DFT results

SiSn (space group Pmma), +0.75% biaxial strain in the (001) plane by RPBE (remark: doubtful) → mean density of states in a window of roughly ±0.2 eV centred on E_F 0.056 states/eV per atom
In5AlP3As3 (space group P3m1), +1.8% shear strain between [11-20] and [1-100] by HSE06@PBE → calculated lowest direct band-gap energy E_dir 0.982 eV
Cr3B4 (space group Immm), +3% biaxial strain in the (100) plane by PET-MAD-S 1.6 (machine-learned potential) → energy relative to the unstrained structure 26.80 meV/atom, mean biaxial stress (tension positive) 17.92 GPa
L12 TiPt3 (space group Pm-3m), -2.4% biaxial strain in the (001) plane by PBEsol → lowest ω_opt(Γ) (< 0 if imaginary) 90.88 1/cm
MnCd3SeTe3 (space group Amm2, #38), at 4 GPa by PBE → magnetic moment 0.62 μ_B/atom
wurtzite indium antimonide, +1% biaxial strain in the (11-20) plane by LDA (remark: without LO-TO splitting) → highest Γ-point phonon frequency 180 1/cm; vs experimental value: unstrained InSb (zincblende, F-43m): highest zone-centre phonon 179.6 cm⁻¹ (300 K, polarized micro-Raman)
SrCd2As2 (space group P-3m1, #164) by GW (G0W0 from PBE) → calculated band-gap energy 0.73 eV
Ga2SeS, sheet, +4.5% biaxial strain in its plane by PET-OMAD-S (machine-learned potential) (remark: without LO-TO splitting) → highest Γ-point phonon frequency 306 1/cm
Na2Hg2CS (space group P-6m2) by MACE-MPA-0 (machine-learned potential) (remark: doubtful: it relaxed to a cell whose proportions differ from the given one's by over 8%; without LO-TO splitting) → highest Γ-point phonon frequency 213 1/cm
HfSeO, sheet, +1% biaxial strain in its plane by PBEsol → calculated band-gap energy 1.14 eV
LaGa2BO6 (space group R32) by PBE → m_e* 0.38 m_e
ordered Cd0.5Hg0.5Se0.5Te0.5 (space group Pmm2, #25), -2% biaxial strain in the (001) plane by PET-OMat-S (machine-learned potential) → cell volume per atom 33.0 Å³ per atom
CuGa5Se8 (space group P-42m, #111), -2.4% uniaxial strain along [110] by LDA → calculated band-gap energy 0.33 eV
gamma-InSe (space group R3m), +1.5% uniaxial strain along [11-20] by PBE+D3(BJ) → lowest ω_opt(Γ) (< 0 if imaginary) 38.00 1/cm
Pb2SnTiO6 (space group P4/mmm, #123) by HSE06 → calculated band-gap energy 3.06 eV
In2AsAlN4 (space group Pm) by PBE → cell volume per atom 14.6 Å³ per atom